NaYF<sub>4</sub> (sodium yttrium fluoride) (R-3m)
functional: revTPSS
remark: doubtful: it includes the strain energy of another functional's geometry
formation energy per atom: -3.65 eV per atom
measured: NaYF4 (alloy, P-6): formation enthalpy -2311 kJ/mol (298 K, oxide melt solution calorimetry)

HfS<sub>2</sub> (hafnium sulfide) (P6<sub>3</sub>mc)
functional: PET-OMat-S (machine-learned potential)
remark: doubtful: it includes the strain energy of another functional's geometry
formation energy per atom: -1.57 eV per atom

TlGaS<sub>2</sub> (thallium gallium sulfide) (I4/mcm)
functional: PET-OMAD-S (machine-learned potential)
formation energy per atom: -0.61 eV per atom

In2Ga2AlP5 (C2), C2 order
functional: DFT (r2SCAN)
formation energy per atom: -0.48 eV per atom

ScAlSi<sub>2</sub>O<sub>7</sub> (C2)
functional: DFT (LDA)
remark: doubtful: it includes the strain energy of another functional's geometry
formation energy per atom: -3.40 eV per atom

PrFe<sub>2</sub>GaBi intermetallic (I4mm)
functional: DFT (LDA)
formation energy per atom: -0.16 eV per atom

Sn3Si2 (Cm)
functional: DFT (r2SCAN)
formation energy per atom: 0.11 eV per atom

CaMgF4 (P4/mmm)
functional: PET-MAD-S 1.6 (machine-learned potential)
formation energy per atom: -3.94 eV per atom

Au<sub>2</sub>PbSb<sub>2</sub> (gold lead antimonide) (Cmcm)
functional: PET-MAD-S 1.6 (machine-learned potential)
formation energy per atom: 0.20 eV per atom

ordered Mg<sub>0.2</sub>Zn<sub>0.8</sub>O (I-4)
functional: rSCAN
remark: doubtful: it includes the strain energy of another functional's geometry
formation energy per atom: -1.92 eV per atom

GeSi3O8 (R3m)
functional: DFT-PBEsol
formation energy per atom: -2.42 eV per atom

Nb<sub>2</sub>CGe MAX phase (P6<sub>3</sub>/mmc)
functional: DFT-PBEsol
formation energy per atom: -0.65 eV per atom

YPbPS (P4/mmm)
functional: MACE-MPA-0 (machine-learned potential)
formation energy per atom: -1.01 eV per atom

CoNi<sub>3</sub>Sn<sub>4</sub> intermetallic (R3)
functional: RPBE
remark: doubtful: it includes the strain energy of another functional's geometry
formation energy per atom: 0.04 eV per atom

Ti<sub>2</sub>V<sub>2</sub>S<sub>7</sub>Se (Pm)
functional: optB88-vdW
remark: doubtful: it includes the strain energy of another functional's geometry
formation energy per atom: -1.20 eV per atom

As<sub>2</sub>O<sub>3</sub>, isolated sheet
functional: DFT (r2SCAN)
remark: doubtful: it includes the strain energy of another functional's geometry
formation energy per atom: -1.29 eV per atom

MnRu<sub>2</sub>NiAl<sub>4</sub> intermetallic (Cmmm)
functional: SevenNet-l3i5 (machine-learned potential)
formation energy per atom: -0.60 eV per atom

GaSbSTe<sub>2</sub> (R3m)
functional: PBE+D3(BJ)
formation energy per atom: -0.19 eV per atom

LiMgPdCd intermetallic (F-43m)
functional: DFT-PBE
formation energy per atom: -0.46 eV per atom

Na6CSe (P-6m2)
functional: DFT-PBE
remark: doubtful: it includes the strain energy of another functional's geometry
formation energy per atom: 0.12 eV per atom

O3-LiNiO<sub>2</sub>
functional: DFT-PBEsol
formation energy per atom: -1.36 eV per atom
measured: formation enthalpy -593.2 kJ/mol (powder, 298 K, high-temperature oxide melt drop solution calorimetry)

Eu2YCo13C2 (P6/mmm)
functional: PBE+U
formation energy per atom: 0.00 eV per atom

C<sub>3</sub>Si (P-4m2)
functional: DFT-PBE
formation energy per atom: 0.42 eV per atom

W4Se5Te3 (Cm)
functional: rev-vdW-DF2
remark: doubtful: it includes the strain energy of another functional's geometry
formation energy per atom: -0.28 eV per atom